Calculated properties

Q: What does mBJ give for orthorhombic BeSiN2?
A: The calculated smallest direct gap is 6.934 eV.

Task: estimate the HSE06 hybrid DFT result for wurtzite GaP ([1-100], [0001] shear strain component = +3%).
Answer: mean distance to the nearest neighbour 2.354 Å, shortest distance from Ga to its first shell of neighbours 2.353 Å and longest distance from Ga to its first shell of neighbours 2.372 Å

Q: What does PET-OMAD-S (machine-learned potential) give for orthorhombic InAl3N2As2 [Cmm2] (remark: doubtful: it relaxed to a cell whose proportions differ from the given one's by over 8%)?
A: The energy of formation is -0.4 eV per atom.

Q: What does r2SCAN meta-GGA give for monoclinic Ag2MgSiS2Se2 [C2]?
A: The hole mass (harmonic mean over directions) is 1.188 m_e.

Task: estimate the WC result for Mg4La2PtCd [Amm2].
Answer: density of states within about 0.2 eV of the Fermi level 0.652 states/eV per atom

Q: What does vdW-DF2 give for FePt4Ni4 [I4/mmm] (-0.8% uniaxial strain along [100])?
A: The density of states within about 0.2 eV of the Fermi level is 0.967 states/eV per atom, the spin polarisation near the Fermi level is -21.43 % and the largest spin moment on one atom is 2.859 μB.

Task: estimate the DFT (PBEsol) result for orthorhombic cerium copper hafnium nitride CeCuHf2N4 [Cmcm].
Answer: volume 12 Å³ per atom

Task: estimate the GFN1-xTB (tight binding) result for tetragonal cadmium lead telluride CdPb4Te5 [I4/mmm].
Answer: shear modulus (Hill average) 32.89 GPa, Young's modulus (Hill average) 86.80 GPa, elastic constant C11 137.7 GPa, elastic constant C12 114.9 GPa, elastic constant C13 17.92 GPa and elastic constant C33 156.5 GPa

Q: What does AM05 give for Ti3NiTe6 [R-3]?
A: The density of states within about 0.2 eV of the Fermi level is 0.632 states/eV per atom.

Q: What does DFT (PBEsol) give for AlMnSb2O8 [Cmmm]?
A: The volume is 11 Å³ per atom.

Task: estimate the WC result for B1 YN (biaxially strained by -1.5% in the (111) plane, cell otherwise fixed).
Answer: energy relative to the unstrained cell 9.060 meV/atom and mean in-plane stress, positive in tension -6.843 GPa

Q: What does PET-OMat-S (machine-learned potential) give for cubic Au3Cu intermetallic [Pm-3m] (under biaxial strain of -2% in the (110) plane)?
A: The energy relative to the unstrained cell is 4.958 meV/atom and the mean in-plane stress, positive in tension is -2.363 GPa.

Experiment gives unstrained TaPd3 (I4/mmm) a volume of 15.01 Å³/atom (diffraction).
Task: estimate the SevenNet-l3i5 (machine-learned potential) result for D022 TaPd3 (under biaxial strain of +0.5% in the (110) plane).
Answer: volume 16 Å³ per atom

Task: estimate the r2SCAN meta-GGA result for Ge [P43212].
Answer: median energy of the optical transitions 2.536 eV

Q: What does PET-MAD-S 1.6 (machine-learned potential) give for Ga3AlN4 [P3m1] (-0.8% uniaxial strain along [0001])?
A: The energy relative to the unstrained cell is 0.715 meV/atom and the uniaxial stress, positive in tension is -2.655 GPa.

Task: estimate the PBEsol+DMFT result for orthorhombic Mn4FeNi3 intermetallic [Pmmm] (under uniaxial strain of +1% in the [010] direction).
Answer: largest lasting moment of a d shell in the paramagnet 3.502 μB and largest instantaneous moment of a d shell 3.661 μB

Task: estimate the SCAN+rVV10 result for ZrNi7 [P-6m2] (on the lattice of TaNi7).
Answer: net moment 0.2 μB per atom

Task: estimate the r2SCAN meta-GGA result for orthorhombic Bi2TeO6 [Cmce].
Answer: longest distance from Te to its first shell of neighbours 1.958 Å

Q: What does r2SCAN+D3(BJ) give for rhombohedral TiSn2S3Se3 [R3] (under uniaxial strain of -2% in the [11-20] direction) (remark: doubtful: the gap is so narrow that the bands may be crossed or inverted)?
A: The calculated smallest direct gap is 0.732 eV.

In the lab, WSi2 (hexagonal, P6222) shows a band gap of 0.4 eV (film, from temperature dependence of resistivity, resistivity versus temperature).
Task: estimate the M06-2X result for hexagonal WSi2.
Answer: calculated band gap 2.6 eV

Task: estimate the rev-vdW-DF2 result for rhombohedral Sc4CoZnAlGa [R3m].
Answer: density of states within about 0.2 eV of the Fermi level 0.568 states/eV per atom, spin polarisation near the Fermi level 6.95 % and largest spin moment on one atom 1.016 μB

Task: estimate the r2SCAN meta-GGA result for monoclinic iron silver copper oxide FeAg2CuO4 [P2/m].
Answer: density of states within about 0.2 eV of the Fermi level 0.190 states/eV per atom, spin polarisation near the Fermi level -21.61 % and largest spin moment on one atom 1.740 μB

Task: estimate the DFT (PBEsol) result for hexagonal MnNi5 intermetallic [P-62m].
Answer: net moment 1.0 μB per atom

Task: estimate the r2SCAN meta-GGA result for tetragonal vanadium cobalt germanide VCoGe [P4/nmm].
Answer: volume 14 Å³ per atom